DFT results

Formula	Symmetry	System	Method	Remark	Result	lab value
Mg7S2Se3Te2	R3m, no. 160	-	AM05	-	electron effective mass m* 0.21 m_e	-
Ni5Al3	Cmmm, no. 65	biaxially strained by +3% in the (010) plane	CHGNet 0.3.0 (machine-learned potential)	doubtful: it relaxed to a cell whose proportions differ from the given one's by over 8%	V/N 11.9 Å3/atom	-
Y2InS	R-3m	-	GGA-PBEsol	-	ρλ perpendicular to the c-axis 17.12 10⁻¹⁶ Ω m²; product of resistivity and electron mean free path along the c direction 24.45 10⁻¹⁶ Ω m²; Hill-averaged Poisson ratio 0.282; longitudinal acoustic velocity (polycrystalline average) 4.704 km/s; transverse sound velocity vt of the polycrystalline aggregate 2.591 km/s; Debye temperature derived from elastic moduli 297.4 K	-
SrAgNiZn	R3m, no. 160	-	r²SCAN	doubtful	ρph(300 K) in the ab plane 16.02 μΩ cm; phonon-induced electrical resistivity in the c direction at 300 K 83.12 μΩ cm; dimensionless electron–phonon coupling λel-ph 0.403; electronic MFP λe (T = 300 K) 7.748 nm	-
LaZrAg2Sb2	P-3m1, no. 164	-	GGA-PBEsol	without LO-TO splitting	top zone-centre optical mode 178 1/cm	-
Ga3AlAs2P2	Pmm2, no. 25	-	GGA-PBEsol	-	E_f -0.39 eV/atom	-
ZnGaSbTe	R3m, no. 160	-	PET-MAD-S 1.6 (machine-learned potential)	-	V/N 28.9 Å3/atom	-
La2Ga2Te3Se	Pm, no. 6	-	GGA-PBEsol	doubtful	average high-frequency dielectric constant 17.37; static refractive index n(0) averaged over directions 4.168	-
Ag2Cu2Al7In	Fmm2	-	PET-OMat-S (machine-learned potential)	-	bulk elastic modulus 79 GPa	-
GaAlN2	P-4m2	+1.6% biaxial strain in the (001) plane, other dimensions held	LDA	-	computed Eg 2.73 eV	-
KHBr2	R-3m, no. 166	-	HSE06	-	computed minimum direct band gap 5.601 eV	-
BaOsO3	Pm-3m	at 12 GPa	r2SCAN+SOC	-	density of states within about 0.2 eV of the Fermi energy 0.603 states/eV per atom	-
zircon-type YVO4	-	-	HSE06	doubtful: it includes the strain energy of another functional's geometry	E_f -3.21 eV/atom	-
NbSbP2O10	P4mm, no. 99	biaxially strained by +1.6% in the (001) plane	GGA-PBEsol	doubtful	static k value 13.5	-
PbCdSnSe3	P3m1, no. 156	-	r²SCAN	-	E_f -0.57 eV/atom	-
MnTe2	P-3m1, no. 164	-	r2SCAN+rVV10	without LO-TO splitting	top zone-centre optical mode 232 1/cm	MnTe2 (Pa-3): highest zone-centre phonon 183 cm⁻¹ (single crystal, polarised Raman scattering)
RbKPdBr4	Pmmm, no. 47	-	GGA-PBEsol	-	V/N 34.7 Å3/atom	-
Ba2Sr2InGa3Al4	I4mm, no. 107	-	r2SCAN+D3(BJ)+SOC	doubtful: it includes the strain energy of another functional's geometry	mixing energy relative to BaSrGa2Al2 and BaSrIn2Al2 in the P4mm structure 5.560 meV atom⁻¹	-
LiAg	R-3m, no. 166	-	LDA	-	ρλ perpendicular to the c-axis 8.154 10⁻¹⁶ Ω m²; product of resistivity and electron mean free path along the c direction 11.54 10⁻¹⁶ Ω m²	-
cubic Mg2Si	-	-	r²SCAN	-	frequency of the lowest Γ-point optical mode (negative values denote imaginary frequencies) 266.5 1/cm; κl,avg (300 K) 12.94 W/m-K; directionally averaged lattice thermal conductivity at 300 K without isotope scattering 14.07 W/m-K	thermal conductivity 8 W/(m K)
CsNaMg2AsP	Imm2, no. 44	-	RS-DDH	-	computed Eg 1.82 eV	-
PtNi2Cu3	P-6m2	-	LDA	without LO-TO splitting	top zone-centre optical mode 301 1/cm	-
Ag4RhNi	I422, no. 97	-	PET-OMat-S (machine-learned potential)	-	frequency of the lowest Γ-point optical mode (negative values denote imaginary frequencies) 59.07 1/cm	-
HfRhPdAg	Pmmm, no. 47	-	PET-MAD-S 1.6 (machine-learned potential)	-	bulk elastic modulus 164 GPa	-